Calculated properties

[r2SCAN+rVV10] tristrontium aluminate (Sr3Al2O6) (R-3c, no. 167): V/N = 15.2 Å^3/atom
[r2SCAN] Lu5Si3C (P6_3/mcm, no. 193): V/N = 20.0 Å^3/atom
[r2SCAN] reidite-type hafnium silicate: V/N = 9.7 Å^3/atom; vs lab value: HfSiO4 (I41/amd): volume = 10.73 Å³/atom (diffraction)
[r2SCAN] ScNi4Ge2 (P4_2/mnm, no. 136): V/N = 13.2 Å^3/atom
[r2SCAN] LiCuIn4 (I4/mcm): V/N = 20.9 Å^3/atom
[r2SCAN+rVV10] Li5AlSi2O8 (Pc, no. 7): V/N = 9.6 Å^3/atom
[r2SCAN+rVV10] Sr3Pt2 (R-3, no. 148): V/N = 29.1 Å^3/atom
[HSE06] CaNbF6 (R-3m, no. 166): V/N = 19.0 Å^3/atom
[r2SCAN] Cs2TiS3 (Cmcm, no. 63): V/N = 31.5 Å^3/atom
[r2SCAN] Bi3ScO6 (Iba2, no. 45): V/N = 16.4 Å^3/atom
[r2SCAN] Lu16Zr15TiO56 (Cm, no. 8): V/N = 15.7 Å^3/atom
[r2SCAN] NiPtSi2 (P2_1/m, no. 11): V/N = 13.5 Å^3/atom
[r2SCAN] Cr3AlB4 (Pmmm, no. 47): V/N = 8.7 Å^3/atom; vs lab value: volume = 8.83 Å³/atom (diffraction)
[r2SCAN] Sc5As4S (Immm, no. 71): V/N = 20.0 Å^3/atom
[optB86b-vdW] MgGa2SiN4 (Pmn2_1, no. 31): V/N = 11.2 Å^3/atom
[r2SCAN] ScTi15N8 (Imm2, no. 44): V/N = 12.4 Å^3/atom